BeHg3STe3 (space group R3m, #160) | DFT (r2SCAN) | density 7.137 g/cm3 | mean nearest-neighbour distance 2.592 Å | cell parameter a 4.367 Å | lattice constant c 43.34 Å | average of the 4 shortest interatomic distances from the Be site 2.565 Å
Pd5Pt (space group P-62m, #189), at the lattice parameters of Pd5Ni | HSEsol | calculated bandgap 0.00 eV
CoRh2Se2S2 (space group Imma, #74) | DFT (PBEsol) | volume 16.6 Å³/atom
ordered SnMgS0.5Se1.5 (space group P3m1, #156), at the lattice parameters of Pb2Mg2SSe3 | GW (G0W0 from HSE06) | calculated direct band gap 2.267 eV
CO2 (space group P42/mnm) | evGW0@PBEsol | calculated bandgap 10.98 eV
MgAl2Nb6C3 (space group Cc, #9) | DFT (r2SCAN) | E_form -0.54 eV/atom
NbSn2S2Se4 (space group P3m1, #156), under biaxial strain of -2.4% in the (0001) plane | SCAN+rVV10 | density of electronic states g(E) within roughly 0.2 eV on either side of the Fermi level 0.506 states/eV per atom | strain energy per atom 14.15 meV atom⁻¹ | half-trace of the in-plane stress tensor (compression negative) -4.098 GPa
AgCd2AlSe4 (space group Pmm2, #25) | PET-MAD-S 1.6 (machine-learned potential) | volume 26.9 Å³/atom
MgSb2 (space group Cmce) | TM | E_form -0.13 eV/atom
TiNi2B4 (space group Immm, #71) | MACE-MPA-0 (machine-learned potential) | volume 8.2 Å³/atom
Ba4SbTe2I (space group I4/mmm, #139) | DFT-LDA | volume 41.0 Å³/atom
Ga2S2Se (space group R-3m, #166) | rev-vdW-DF2 | volume 19.9 Å³/atom
RbTlCu2F6 (space group I422, #97), under 4 GPa pressure | DFT (r2SCAN) | calculated bandgap 0.00 eV
Pt5Ni4Co (space group P4/mmm, #123) | DFT (PBEsol) | density of electronic states g(E) within roughly 0.2 eV on either side of the Fermi level 1.433 states/eV per atom | spin polarisation in the vicinity of the Fermi level -42.54 % | highest spin moment of any atom 1.867 Bohr magnetons | magneto-crystalline anisotropy energy per atom (positive values indicate an easy axis) 0.600 meV atom⁻¹ | volumetric magnetocrystalline anisotropy Kmc (positive for easy axis, negative for easy plane) 7.483 MJ/m³ | orbital moment m_orb of the most strongly magnetic element 0.070 Bohr magnetons
C14H12N2Se4 (space group P-1, #2) | HSE06+D3(BJ) | density of electronic states g(E) within roughly 0.4 eV on either side of the Fermi level 0.064 states/eV per atom
ordered Ge0.5Si0.5O2 (space group P-421m, #113) | SCAN | volume 8.6 Å³/atom
Zr2TiPt4Si4 (space group Immm, #71), +2.4% [010] uniaxial strain, lateral dimensions fixed | hybrid DFT (HSE06) | density of electronic states g(E) within roughly 0.4 eV on either side of the Fermi level 0.199 states/eV per atom
corundum-type V2O3, under 3 GPa pressure | DFT (PBEsol) | density of electronic states g(E) within roughly 0.2 eV on either side of the Fermi level 0.309 states/eV per atom | spin polarisation in the vicinity of the Fermi level 18.65 % | highest spin moment of any atom 1.010 Bohr magnetons; vs observed: V2O3 (R-3c) at ambient pressure: ordered moment = 1.2 μB (for V)
Ag8SbP2 (space group C2/m, #12) | DFT (PBEsol) | density of electronic states g(E) within roughly 0.4 eV on either side of the Fermi level 0.237 states/eV per atom
In5PAs3Sb (space group Imm2) | HSE12s+SOC | calculated bandgap 0.23 eV
Tl2RbAsF6 (space group Fm-3m, #225), at the lattice parameters of Cs2RbAsF6 | evGW@r2SCAN | calculated bandgap 5.20 eV
ZrGeSi2O8 (space group P3) | r2SCAN+rVV10 | calculated direct band gap 5.181 eV
In6AlN5Sb2 (space group R3m) | hybrid DFT (HSE06) | calculated bandgap 0.00 eV
NdRh3B (space group Pm-3m) | DFT (PBEsol) | total magnetic moment per atom 0.50 Bohr magnetons per atom; vs observed: saturation moment per atom = 0.46 μB (polycrystal, magnetization at 2 K in 120 kOe)
CoIrCuZn (space group F-43m) | DFT-LDA | total magnetic moment per atom 0.51 Bohr magnetons per atom
Pu3Sn (space group P4mm, #99) | HSE03 | total magnetic moment per atom 0.00 Bohr magnetons per atom
ZrScC4 (space group P6/mmm, #191) | BEEF-vdW | E_form 0.59 eV/atom
LaFCl2 (space group R3m, #160), +1% uniaxial deformation along [1-100] | HSE06+D3 | ⟨ε⊥⟩ -0.358 %
HfSn2S5Se (space group Cm, #8) | r2SCANh | calculated direct band gap 1.915 eV
fcc Ag, under biaxial strain of +1.5% in the (111) plane | PBEsol+D3(BJ) | calculated bandgap 0.00 eV; vs observed: unstrained Ag (Fm-3m): band gap = 0 eV (a metal, no gap)
LuCu7O12 (space group Im-3, #204) | DFT (r2SCAN) | volume 9.4 Å³/atom
ScZrNO2 (space group Imma, #74) | MACE-MPA-0 (machine-learned potential) | min. optical phonon freq. at Γ (imag. as negative) -163.6 1/cm